{"compound": "Fe6WO12", "space_group": "R-3", "method": "r2SCAN", "volume [Å^3/atom]": 10.2}
{"compound": "Ba3GaO5", "space_group": "I4/mcm, no. 140", "method": "r2SCAN", "volume [Å^3/atom]": 17.2}
{"compound": "TiWRe2", "space_group": "R-3m, no. 166", "method": "r2SCAN", "volume [Å^3/atom]": 15.2}
{"compound": "cubic antiperovskite Ca3GeO", "space_group": "Pm-3m", "method": "r2SCAN+rVV10", "volume [Å^3/atom]": 20.6, "experimental value": "volume = 21.14 Å³/atom (diffraction)"}
{"compound": "FeSi2O5", "space_group": "Cccm", "method": "r2SCAN+U", "volume [Å^3/atom]": 14.5}
{"compound": "As2SeS2", "space_group": "P2_1/c, no. 14", "method": "r2SCAN+rVV10", "volume [Å^3/atom]": 24.1}
{"compound": "B4CN2", "space_group": "Imma, no. 74", "method": "r2SCAN", "volume [Å^3/atom]": 6.4}
{"compound": "thortveitite (Sc2Si2O7)", "space_group": "C2/m, no. 12", "method": "r2SCAN+rVV10", "volume [Å^3/atom]": 11.4, "experimental value": "volume = 11.47 Å³/atom (diffraction)"}
{"compound": "PbThMo10Re2Se6S10", "space_group": "P-1", "method": "r2SCAN", "volume [Å^3/atom]": 19.6}
{"compound": "CaWON2", "space_group": "P21", "method": "r2SCAN", "volume [Å^3/atom]": 12.1}
{"compound": "mitrofanovite Pt3Te4", "space_group": "R-3m, no. 166", "method": "r2SCAN+rVV10", "volume [Å^3/atom]": 23.7, "experimental value": "volume = 23.21 Å³/atom (diffraction)"}
{"compound": "GeAs", "space_group": "Pbam", "method": "HSE06", "volume [Å^3/atom]": 27.3}